DFT results

With DFT (r2SCAN), we obtain for AgCu$_2$PS$_4$ in I$\bar{4}$ a shear modulus μ of 25 GPa and a Young's modulus of elasticity of 69 GPa.

With DFT (r2SCAN), we obtain for stillwellite-type lanthanum borogermanate in P3$_1$ (remark: without LO-TO splitting) a highest-frequency Γ mode without LO–TO splitting of 1101 1/cm.

In experiments on PbI2 (P63mc), the optical gap is 2.55 eV (nanostructure, 4 nm, 4 K, exciton photoluminescence peak wavelength). With an optimally tuned hybrid with spin-orbit coupling, we obtain for 4H-lead iodide a calculated electronic band gap of 2.5 eV.

With r²SCAN, for the best-conducting or the mean polarisation, we obtain for Zr4SiC3 in P63/mmc (remark: above a zero of ε1 at 0.77 eV that is too damped to count) an energy of the first plasmon for the polarisation of highest conductivity or averaged over polarisations of 19.76 eV.

With DFT (LDA), we obtain for Sc$_6$ZnTe$_2$ in P$\bar{6}$2m a shear modulus μ of 50 GPa and a Young's modulus of elasticity of 126 GPa.

Calculations on the (110) surface plane of LaIrGe$_2$ in Cmcm with DFT (r2SCAN) yield a surface energy of 1.2 J/m^2.

With DFT (r2SCAN), we obtain for CsGaS3 in P21/c a heat of formation of -1.0 eV/atom.

With r²SCAN+U, we obtain for Mn$_3$Ga$_2$O$_8$ in C2/m a maximum local magnetic moment of 3.29 μB, a μ_0M_s of 0.00 T and a min(E$_{non}$-FM) − E$_{FM}$ of -17 meV per magnetic atom.

Experimentally, GdScO3 (Pnma) has a linear thermal expansion coefficient of 10.9 10⁻⁶/K (orthorhombic perovskite, single crystal). Calculations on gadolinium scandate in Pnma with r²SCAN, quasi-harmonic to first order yield a r²SCAN orientation-averaged coefficient of linear thermal expansion at 300 K of 7.6 ppm/K, a linear thermal expansivity α averaged from 300 K to 1000 K using the r2SCAN meta-GGA of 8.87 ppm/K, a thermodynamic Gruneisen parameter γ$_{th}$ at T = 300 K from the r2SCAN meta-GGA of 1.49 and a r2SCAN thermal pressure coefficient at 300 K of 3.92 MPa/K.

Calculations on PbTaSe$_2$ in P$\bar{6}$m2 with DFT (r2SCAN) yield a lowest plasma frequency ω$_p$ along any direction of 2.33 eV, a free-carrier plasma frequency along the direction where it is highest of 4.67 eV, an unscreened plasma frequency along a of 4.67 eV, a plasma frequency ω$_p$ along b of 4.67 eV, a plasma frequency for light polarized along c of 2.33 eV and a square root of the Fermi-surface average of v_F² of 6.31 10⁵ m/s.

Calculations on Cu$_2$Al$_2$SeS$_3$ in C2 with strained cells' stresses (r²SCAN) yield a longitudinal elastic modulus (AMSET input) of 133 GPa.

With hybrid DFT (HSE06), we obtain for Rb$_3$YF$_6$ in Fm$\bar{3}$m a calculated electronic band gap of 7.9 eV.

With DFT (PBEsol), we obtain for BaCuSn$_2$ in Cmcm a bulk modulus B$_0$ of 54 GPa.

Calculations on fcc ruthenium with r²SCAN+DMFT at 600 K with a fixed double counting (remark: with mostly assumed scattering) yield an electronic thermal conductivity κ$_e$ in the paramagnetic state at 600 K from DMFT of 230.0 W/m-K.

With DFT (r2SCAN), we obtain for Ca$_3$Ni$_4$Sn$_4$ in Immm a hyperbolic bandwidth of 0.00 eV, a chroma in the L*a*b* color space of 8, a color coordinate L* of 74, an a* (CIE 1976 L*a*b*) of 2, a b* color value (+ yellow, − blue) of 7 and a minimum plasma frequency over polarization directions of 2.40 eV.

Calculations on K$_5$NaNi$_5$(P$_2$O$_7$)$_4$ in P1 with r²SCAN+U yield a shear modulus μ of 31 GPa and a Young's modulus of elasticity of 78 GPa.

With DFT (r2SCAN), we obtain for Sr2Co2Ge2N in C2/m an average volume per atom of 19 Å³/atom.

With r²SCAN+rVV10, we obtain for Sn$_5$Te$_6$ in R$\bar{3}$m a bulk modulus B$_0$ of 37 GPa.

Calculations on Bi2OS2 in P4/nmm with AMSET without the carriers' screening of phonons (r²SCAN's bands fitted to HSE06's, with spin-orbit coupling) yield a relative contribution of polar optical phonons to hole scattering in the pure crystal at 600 K of 95 %, a p-type power factor anisotropy at 600 K (AMSET, best-axis peak over worst-axis value at the same doping) of 1000, a doping-optimised p-type AMSET power factor along the most favourable axis at 600 K of 26.4 μW/(cm K²), an AMSET electrical conductivity at 600 K for a hole concentration of 10¹⁹ cm⁻³ of 74 S/cm and an AMSET-calculated mobility at 600 K for a hole concentration of 10¹⁹ cm⁻³ of 46 cm2/V·s.

Calculations on Ba3Sc4O9 in R-3m with G₀W₀@r²SCAN yield a calculated smallest direct gap from G₀W₀, neglecting the electron–hole interaction of 5.79 eV.

With r²SCANh, we obtain for SrTi$_2$O$_5$ in Pnma a heat of formation of -3.4 eV/atom.

Calculations on the (311) surface plane of Ni$_2$TiSi in Fm$\bar{3}$m (no spin) with DFT (r2SCAN) yield a surface energy of 2.0 J/m^2.

Calculations on MgCd$_3$Te$_4$ in I$\bar{4}$2m with DFT (r2SCAN) yield a D$_{calc}$ of 5.19 g/cm^3, a decomposition energy (negative if stable) of 2 meV per atom and a cohesive energy of 2.44 eV/atom.

With DFT (PBEsol), we obtain for Y4SbSe3 in I4/mmm an average volume per atom of 25 Å³/atom.